Computed values

PBEsol run on orthorhombic Ge2 Mo3 V3 in Pmm2, fixed V3Cr3Ge2 cell finished: near-Fermi-level density of states (DOS, window half-width ≈ 0.2 eV) = 0.350 states/eV per atom
PET-OMAD-S (machine-learned potential) run on InGa3P2As2 in P3m1 finished: formation enthalpy = -0.29 eV per atom
MACE-MPA-0 (machine-learned potential) run on hexagonal Au2 Ni7 in P-62m (remark: without LO-TO splitting) finished: highest Γ-point phonon frequency = 274 1/cm
r2SCAN run on tetragonal Ba2 Ru1 Se6 Sr1 in I4/m finished: volume per atom = 29.0 A^3/atom
OFR2 run on monoclinic ordered ZrPtSe2.5Te1.5 in Pm, uniaxial [100] strain of +1.6% finished: near-Fermi-level density of states (DOS, window half-width ≈ 0.4 eV) = 0.256 states/eV per atom
r2SCAN run on RbSc5Te8 in C2/m, +2% uniaxial strain along [100] finished: largest Rb–ligand distance in the first coordination shell = 4.231 Å, average strain perpendicular to the loading direction = -0.486 %
PBEsol run on monoclinic Se6 Sr1 W2 in C2/m finished: volume per atom = 26.3 A^3/atom
MACE-MPA-0 (machine-learned potential) run on rhombohedral ordered SnSe0.6Te0.4 in R-3m (remark: without LO-TO splitting) finished: highest Γ-point phonon frequency = 145 1/cm
PBEsol run on Cu2HgSiS4 in I-42m finished: stiffness matrix element C13 = 70.96 GPa, stiffness matrix element C33 = 104.5 GPa, stiffness matrix element C44 = 39.40 GPa, ν_VRH = 0.340, polycrystalline longitudinal sound velocity = 4.837 km s⁻¹, S-wave velocity of the polycrystalline material = 2.379 km s⁻¹
PBEsol run on L21 TiRu2Al finished: formation enthalpy = -0.74 eV per atom
PET-MAD-S 1.6 (machine-learned potential) run on orthorhombic Cd1 Se3 Sn3 Te1 in Amm2 finished: volume per atom = 27.8 A^3/atom
MN15 run on litharge (PbO), uniaxial [100] strain of +1% finished: calculated minimum direct band gap = 4.942 eV; vs experimental value: unstrained PbO (P4/nmm): smallest direct gap = 2.84 eV (300 K, optical absorption)
r2SCAN run on tetragonal Al1 Cu14 Mn1 in P4/mmm finished: near-Fermi-level density of states (DOS, window half-width ≈ 0.4 eV) = 0.301 states/eV per atom, spin polarization around the Fermi energy = -9.01 %, arithmetic mean of the Voigt and Reuss shear moduli = 57.39 GPa, VRH-averaged elastic modulus E = 153.0 GPa, stiffness matrix element C11 = 253.1 GPa, stiffness matrix element C12 = 70.78 GPa
r2SCAN+D3(BJ) run on CB4Cl6O in R3m, at 4 GPa finished: volume per atom = 17.5 A^3/atom; vs experimental value: CB4Cl6O (R3m) at ambient pressure: volume = 22.69 Å³/atom (292 K, diffraction)
r2SCAN+D3(BJ) run on SiTe in Imma finished: volumetric mass density = 4.163 g/cm3, mean NN distance = 2.451 Å, unit-cell edge length a = 3.823 Å, lattice constant b = 4.063 Å, c-axis length = 15.99 Å, mean distance between the tellurium site and the 2 closest atoms = 2.523 Å
PBEsol run on tetragonal Ag1 Al5 Ni4 in P4/mmm finished: volume per atom = 12.6 A^3/atom
LAK run on VW2Si6 in Immm, at 8 GPa finished: near-Fermi-level density of states (DOS, window half-width ≈ 0.2 eV) = 0.267 states/eV per atom
r2SCAN run on orthorhombic C1 N1 in Pnnm finished: elastic-constant Debye temperature TD = 1777 K
PBEsol run on trigonal ordered CsLaTe0.5Se1.5 in P3m1, +1% equibiaxial strain in (11-20) (remark: doubtful) finished: electron band mass = 0.56 m_0
r2SCAN run on rhombohedral Cu3 F1 S3 Te1 in R3m finished: electron band mass = 0.50 m_0
PBEsol run on trigonal Cd5 Mg1 S5 Se1 in P3m1 finished: volume per atom = 25.0 A^3/atom
PBEsol run on orthorhombic Mg5 Y1 in Cmmm finished: near-Fermi-level density of states (DOS, window half-width ≈ 0.2 eV) = 0.617 states/eV per atom
rev-vdW-DF2 run on cubic Hg1 I1 in Pm-3m, at p = 0.5 GPa finished: near-Fermi-level density of states (DOS, window half-width ≈ 0.2 eV) = 0.336 states/eV per atom, average electron speed at the Fermi level = 8.464 10⁵ m/s, enthalpy with the I4/mmm phase taken as zero = 213.7 meV per atom
LDA run on trigonal Al4 Fe3 Mn2 in P-3m1 finished: volume per atom = 11.4 A^3/atom